Compound  Symmetry  System  Theory  Remark  Result  experiment
Ag2CuSn  Pmm2, No. 25  -  r²SCAN  -  density of states within about 0.2 eV of the Fermi energy 0.253 states/eV per atom  -
VMoN2  P4/mmm, No. 123  P = 9 GPa  DFT-LDA  doubtful  total magnetic moment per atom 0.00 μB/atom  -
FeCo3Cr2O8  Cm, No. 8  -  r²SCAN  -  maximum atom-resolved spin moment 3.970 Bohr magnetons  -
SnHg2SeTe2  P-3m1, No. 164  -  r²SCAN  -  theoretical density 8.527 g/cm3; average nearest-neighbor distance 2.986 Å; lattice constant a 4.283 Å; lattice constant c 10.47 Å; mean Hg-site bond distance (CN = 6) 3.011 Å  -
Al2PAs  P3m1  -  GGA-PBEsol  -  total (electronic + ionic) dielectric constant 11.1  -
ScAlO3  Cm, No. 8  -  HSE  -  computed band gap Eg 4.91 eV  -
Si2CGe  Pmn2_1, No. 31  -  GGA-PBEsol  -  cell volume per atom 14.7 Å³/atom  -
Pb3CdSeTe3  Amm2, No. 38  +1.2% shear, axes [010] and [100]  GGA-PBEsol  -  conduction-band effective mass 0.21 m_0  -
BiSbSeTe2  C2/m, No. 12  C2/m ordering, 67% unlike pairs  DFT-LDA  -  cell volume per atom 30.1 Å³/atom  -
NaCl-type NdS  -  uniaxial [001] strain of +2.4%  CHGNet 0.3.0 (machine-learned potential)  -  E_strain 5.021 meV atom⁻¹; uniaxial normal stress (compression negative) 2.639 GPa  -
Hf2ZrTiO8  Cmmm  -  r²SCAN  -  direction-averaged hole mass mh (harmonic mean) 2.057 m_0  -
BaCaZr2O6  Amm2, No. 38  -  PBE+rVV10L  -  computed band gap Eg 3.36 eV  -
LaAgO2  R-3m  on the lattice of LuAgO2  r²SCAN  -  direction-averaged hole mass mh (harmonic mean) 0.597 m_0  -
SrLaFe2O5  Pmc21  -  r²SCAN  -  total magnetic moment per atom 0.11 μB/atom  -
PtTe2  P-3m1, No. 164  -  PBE+D3(BJ)  -  ρλ perpendicular to the c-axis 14.89 10⁻¹⁶ Ω m²; ρλ product along [001] 16.86 10⁻¹⁶ Ω m²  -
Cs4ZrGeCl12  R-3m, No. 166  -  GGA-PBEsol  without LO-TO splitting  top zone-centre optical mode 332 1/cm  -
CsPbClBr2  P4/mmm, No. 123  -  PET-OMAD-S (machine-learned potential)  -  cell volume per atom 38.9 Å³/atom  -
PbZrO3  Amm2, No. 38  -  GGA-PBE  -  conduction-band effective mass 0.36 m_0  -
Cu2AgSn  Fm-3m, No. 225  (001) biaxial strain, ε = +1.5%  r²SCAN  -  density of states within about 0.2 eV of the Fermi energy 0.210 states/eV per atom; mean Fermi speed 12.75 10⁵ m/s; E_strain 1.463 meV atom⁻¹; mean biaxial stress (tension positive) 0.527 GPa  -
ZrTi3Si4  Pm, No. 6  +3.6% biaxial strain parallel to (001), zero out-of-plane strain  GGA-PBEsol  -  average nearest-neighbor distance 2.566 Å; shortest Ti–neighbor distance in the first coordination shell 2.607 Å; longest Ti–X distance (X = first-shell neighbor) 2.862 Å  -
CaCdAsI  Pmm2, No. 25  P = 1 GPa  GLLB-SC  -  computed smallest direct gap 2.456 eV  -
K2NiS2O6  R-3m  -  PBE+U  -  lattice constant a 5.354 Å; lattice constant c 18.62 Å  -
PtNiGeSi  Pm, No. 6  -  WC  -  cell volume per atom 14.3 Å³/atom  -
CdZnS2  P-4m2, No. 115  (001) biaxial strain, ε = +0.75%  GGA-PBEsol  without LO-TO splitting  top zone-centre optical mode 302 1/cm  -
Mg2SSe  P-4m2, No. 115  uniaxial [001] strain of -1.6%  GGA-PBEsol  -  total (electronic + ionic) dielectric constant 7.0  -
Mo2S3Te  Imm2  at 2 GPa  vdW-DF-cx  -  direction-averaged hole mass mh (harmonic mean) 2.329 m_0  -
Mn3Ir  P6_3/mmc, No. 194  -  DFT-LDA  -  computed band gap Eg 0.00 eV  Mn3Ir (L12 (AuCu3 type), Pm-3m): band gap 0 eV (metallic, no gap)
Rb6Ni2O5  P4_2/mnm, No. 136  -  r²SCAN  -  maximum atom-resolved spin moment 1.380 Bohr magnetons  -
Ga2Al3As4Bi  R3m, No. 160  -  SevenNet-0 (machine-learned potential)  -  formation energy from the elements -0.33 eV atom⁻¹  -
ZrSnSe4  -  sheet, +0.8% biaxial strain in its plane  GGA-PBEsol  -  average nearest-neighbor distance 2.689 Å; separation of the outermost nuclei along the surface normal 3.169 Å; shortest Se–neighbor distance in the first coordination shell 2.679 Å; longest Se–X distance (X = first-shell neighbor) 2.788 Å  -
Zr3Ag4Ge2  P-62m  -  PET-OMat-S (machine-learned potential)  -  elastic constant C44 66.17 GPa  -
KO3Br  R3m  -  GGA-PBEsol  -  total (electronic + ionic) dielectric constant 6.9  static permittivity 7.3 (295 K, dielectric measurement at 2 MHz)